First-principles data

crystal & space group & case & theory & remark & result & measured \\
\hline
CsRbSn$_{2}$O$_{3}$ & R-3m, No. 166 & under an applied pressure of 3 GPa & PBEsol & without LO-TO splitting & ω$_{max}$(Γ) 704 1/cm & - \\
A15 Nb$_{3}$Si & - & - & PBEsol & - & volume per atom 16 Å^3/atom & Nb3Si (Pm-3m): volume 18.79 Å³/atom (diffraction) \\
Ga$_{6}$Se$_{5}$S & P3m1, No. 156 & under an applied pressure of 6 GPa & r²SCAN+D3(BJ)-ATM & - & calculated lowest direct band-gap energy E$_{dir}$ 1.584 eV & - \\
LiSrSb & P6$_{3}$/mmc, No. 194 & - & SevenNet-l3i5+D3(BJ) (machine-learned potential) & - & C$_{44}$ 25.34 GPa; VRH Poisson's ratio 0.258; aggregate compressional wave velocity V$_{P}$ 3.885 km s⁻¹; v$_{t}$ (polycrystal) 2.219 km s⁻¹; Debye temperature derived from elastic moduli 245.1 K & - \\
HgZn$_{4}$SeTe$_{4}$ & R3m, No. 160 & - & PET-OMAD-S+D3(BJ) (machine-learned potential) & - & min. optical phonon freq. at Γ (imag. as negative) 16.19 1/cm & - \\
Sr$_{4}$PN$_{3}$ & Cm, No. 8 & - & r²SCAN+SOC & - & formation energy per atom -0.7 eV/atom & - \\
TiAlN$_{2}$ & P4/mmm, No. 123 & - & r2SCAN & - & volume per atom 9 Å^3/atom & - \\
bcc elemental tantalum & - & - & r2SCAN & - & λ$_{e}$-ph 1.011; mean free path l$_{e}$ of conduction electrons at 300 K 3.388 nm & electron–phonon coupling constant 0.65 (empirical value) \\